DFT results

[r2SCAN] CaAgCuSi2 (F222): DOS near E_F (about ±0.4 eV) = 0.302 states/eV per atom
[evGW@r²SCAN] CdS (R3m): computed smallest valence-to-conduction band gap at the same k-point = 2.473 eV; vs observed: CdS (hexagonal, P63mc): band gap = 2.42 eV
[SCAN] CdZn2S3 (I-4m2), +0.75% biaxial strain in the (001) plane: harmonic average of the effective mass of holes over crystal directions = 0.401 m₀
[PBEsol] SrLaZnNbO6 (P1): shear modulus (VRH average) = 56.56 GPa, VRH-averaged elastic modulus E = 150.9 GPa, Hill-averaged Poisson ratio = 0.334, longitudinal wave velocity of the polycrystalline aggregate = 5.985 km s⁻¹, isotropic aggregate V_S = 2.989 km s⁻¹
[PBEsol] CsAuCdSe2 (Cmme), (001) in-plane biaxial strain of +0.75%: cell volume per atom = 30 Å³ per atom
[GLLB-SC] Ti2Ge3C5 (P3m1): computed smallest valence-to-conduction band gap at the same k-point = 2.349 eV
[HSE06] GaGe3C3N (Pm), constrained to the GaSi3C3N lattice: computed smallest valence-to-conduction band gap at the same k-point = 3.985 eV
[PBEsol] IrAgCu2 (P4/mmm): formation energy from the elements = 0.2 eV atom⁻¹
[LDA] CaMgTl2Br3Cl3 (P1): electron effective mass = 0.46 m₀
[r2SCAN] TiCo2Pt (P4/mmm), (001) in-plane biaxial strain of -1.5% (remark: doubtful): frequency of the lowest Γ-point optical mode (negative values denote imaginary frequencies) = 149.7 cm⁻¹
[PBEsol] CeFeCoP2 (I-4m2) (remark: doubtful: the cell and its end members may not have kept one structure): energy relative to the composition-weighted average of CeFe2P2 and CeCo2P2 in their I4/mmm forms = 13.36 meV atom⁻¹
[LDA] InGaZnO4 (R3m), at a pressure of 4 GPa: computed bandgap energy = 1.4 eV; vs observed: InGaZnO4 (R-3m) at ambient pressure: band gap = 3.27 eV (powder, optical gap)